DFT results

* Bi2O3 (space group Fd-3m), +1% biaxial strain in (111), no Poisson relaxation: HSE06@PBE calculated smallest valence-to-conduction band gap at the same k-point 4.097 eV [lab value: unstrained Bi2O3 (β, tetragonal, P-421c): band gap = 2.58 eV]
* GaInSe3 (space group P63/mmc): PBEsol volume 24.5 Å3/atom
* SnHfO4 (space group Pmn21), P = 2 GPa: PBEsol directional harmonic mean hole mass ⟨1/mh*⟩⁻¹ 1.656 m₀
* SnPb4S3Se2 (space group I4mm): PBEsol volume 26.3 Å3/atom
* Ge5S2Se3 (space group C2/m): r2SCAN distance from sulfur to the closest atom in its first coordination shell 2.698 Å, longest S–neighbour distance in the first coordination sphere 2.750 Å
* CaSr2O3 (space group P-3m1), -1.2% equibiaxial strain in (0001): HSEsol calculated smallest valence-to-conduction band gap at the same k-point 4.977 eV
* Mn4TaSc (space group P-6m2), +2.4% biaxial strain in (0001), no Poisson relaxation: PET-OMat-S (machine-learned potential) ΔE vs. the undeformed cell 16.75 meV atom⁻¹, average in-plane stress (tensile positive) 7.713 GPa
* CuO (space group Cmcm), at 1 GPa: PBE density of states within about 0.4 eV of the Fermi energy 0.970 states/eV per atom, ΔH relative to P63/mmc -20.10 meV atom⁻¹
* Al10CoMo (space group R-3): LDA volume 14.3 Å3/atom
* TiSi2O6 (space group C222): AM05+U calculated Eg 4.53 eV
* ordered W0.25Mo0.75STe (space group P3m1): rev-vdW-DF2 volume 21.5 Å3/atom
* MgGe2Br6 (space group P-3m1), with the lattice vectors of CdGe2Br6: HSE06 calculated smallest valence-to-conduction band gap at the same k-point 3.126 eV
* FeCrBr6, 2D sheet: PBEsol (remark: not the ground state) VBM depth below vacuum 6.30 eV
* Y2GeSiO7 (space group Pm), +1% equibiaxial strain in (001): MACE-MPA-0 (machine-learned potential) ΔE vs. the undeformed cell 1.665 meV atom⁻¹, average in-plane stress (tensile positive) 1.900 GPa
* GaMo6As (space group Pm-3), +1% equibiaxial strain in (001): PBE D_calc 9.673 g cm⁻³, mean NN distance 2.558 Å, distance from molybdenum to the closest atom in its first coordination shell 2.463 Å, longest Mo–neighbour distance in the first coordination sphere 3.060 Å, strain perpendicular to the (001) plane -0.671 %
* BaFCl (space group P4/nmm): LDA directional harmonic mean hole mass ⟨1/mh*⟩⁻¹ 1.374 m₀
* GeSi3 (space group C2/m), -0.75% uniaxial strain along [100]: Tersoff (force field) ΔE vs. the undeformed cell 0.576 meV atom⁻¹, uniaxial stress σ (positive in tension) -1.204 GPa
* HgSiN2 (space group I-42d), P = 2.5 GPa: RPBE calculated Eg 0.67 eV
* rock-salt YbTe: RPBE (remark: without LO-TO splitting) top zone-centre optical mode 107 1/cm [lab value: zone-centre TO phonon = 98 cm⁻¹ (IR)]
* ordered Zr0.5Ti0.5Cu (space group Amm2), +1.6% equibiaxial strain in (100): optB86b-vdW density of states within about 0.2 eV of the Fermi energy 1.163 states/eV per atom, Fermi velocity averaged over the Fermi surface 1.972 10⁵ m/s
* CuSn2CdO4 (space group P4mm), P = 1 GPa: rev-vdW-DF2 lattice constant a 3.881 Å, cell parameter along the c axis 8.406 Å, D_calc 6.261 g cm⁻³, mean NN distance 2.133 Å
* VNbTi2Si8 (space group C222): rev-vdW-DF2 density of states within about 0.4 eV of the Fermi energy 0.327 states/eV per atom
* PbTe, 2D sheet: HSE06@PBE VBM depth below vacuum 4.60 eV
* VTaO5 (space group Pm): WC calculated smallest valence-to-conduction band gap at the same k-point 1.319 eV
* CrNaO2 (space group C2/m): HSE03 net magnetic moment μ 0.00 μB per atom
* MnP-type NiSi (space group Pnma), ε_[001] = +2.4%, uniaxial: GFN1-xTB (tight binding) (remark: doubtful: it relaxed to a cell whose proportions differ from the given one's by over 8%) volume 14.1 Å3/atom [lab value: unstrained NiSi (Pnma): volume = 12.15 Å³/atom (diffraction)]
* LiCl (space group F-43m): LDA calculated Eg 5.91 eV [lab value: LiCl (NaCl structure, Fm-3m): band gap = 9.5 eV (approximate value)]
* Si5Ge7 (space group Cm), P = 3 GPa: PBEsol lattice constant a 14.48 Å, lattice parameter b 3.884 Å, cell parameter along the c axis 9.292 Å, D_calc 4.291 g cm⁻³, mean NN distance 2.371 Å, distance from silicon to the closest atom in its first coordination shell 2.350 Å
* Ti2ZrN3 (space group Immm): WC density of states within about 0.2 eV of the Fermi energy 0.418 states/eV per atom
* Pb4CdS5 (space group P-6m2): MS2 calculated smallest valence-to-conduction band gap at the same k-point 1.378 eV
* Ni9PtFePd (space group P4mm): PBEsol (remark: doubtful: it includes the strain energy of another functional's geometry) ΔEf -0.03 eV/atom
* PbO, sheet: HSE06 electron affinity (EA) 1.79 eV